DFT results

We ran DFT (PBEsol) on tetragonal Ag₄Hg₅Al (P4/mmm, tetragonal) and found that its volume is 19.0 Å³/atom. When cubic HfNb₃Co₈Ru₄ (Pm-3m, cubic) is calculated with rMS-RPBEl, the density of states within about 0.4 eV of the Fermi level is 1.096 states/eV per atom, the spin polarisation near the Fermi level is -23.36 % and the largest spin moment on one atom is 1.539 μB. When rhombohedral Mn₁₂Sn₅ (R32, rhombohedral) (keeping the Mn₁₂Ge₅ lattice) is calculated with BEEF-vdW, the density of states within about 0.4 eV of the Fermi level is 1.053 states/eV per atom, the spin polarisation near the Fermi level is 23.06 % and the largest spin moment on one atom is 1.603 μB. When Ta2Sn3Te10 (P-3m1) (+1% biaxial strain in the (0001) plane) is calculated with r²SCAN+D3(BJ), the calculated band gap is 0.00 eV. We ran r2SCAN meta-GGA on monoclinic Zr₂V₂B₃ (C2/m, monoclinic) (under biaxial strain of -1% in the (010) plane) and found that its lattice constant a is 10.76 Å, its lattice constant b is 3.390 Å, its lattice constant c is 5.387 Å, its density is 5.559 g/cm³, its mean distance to the nearest neighbour is 2.170 Å and its shortest distance from V to its first shell of neighbours is 2.077 Å. We ran DFT (PBEsol) on monoclinic Hf₃S₅Se (Cm, monoclinic) and found that its calculated smallest direct gap is 0.962 eV. When Hf3S5Se (alloy, P-3m1) is measured, the band gap is 1.73 eV (300 K, optical absorption edge). When Ag2SnSe2Te (Cmc21) (at 1 GPa) is calculated with HSE06 hybrid DFT, the volume is 29.3 Å³/atom. We ran HSE06 hybrid DFT on orthorhombic CuCd₂GaS₄ (Pmn2₁, orthorhombic) (keeping the CuCd₂GaSe₄ lattice) and found that its onset of strong absorption (10 per μm) is 3.112 eV, its reflectance at 589 nm is 19.46 %, its refractive index at 589 nm is 2.529, its refractive index at 193 nm is 2.074 and its extinction coefficient at 193 nm is 1.567. When trigonal RbCaSbBr₆ (P312, trigonal) is calculated with PET-MAD-S 1.6 (machine-learned potential) (remark: without LO-TO splitting), the top optical phonon is 216 cm-1. When tetragonal TiIrO₄ (I4₁md, tetragonal) is calculated with DFT (PBEsol), the volume is 10.5 Å³/atom. We ran r2SCAN meta-GGA on wurtzite-derived Mg₂PN₃ (under biaxial strain of -1.2% in the (100) plane) and found that its volume is 10.6 Å³/atom. In experiments on unstrained Mg2PN3 (Cmc21), the volume is 10.87 Å³/atom (diffraction). When tetragonal Cd₅Sn₃ (P4/mmm, tetragonal) is calculated with HSE06 hybrid DFT (remark: doubtful: it relaxed to a cell whose proportions differ from the given one's by over 8%), the density of states within about 0.2 eV of the Fermi level is 0.346 states/eV per atom.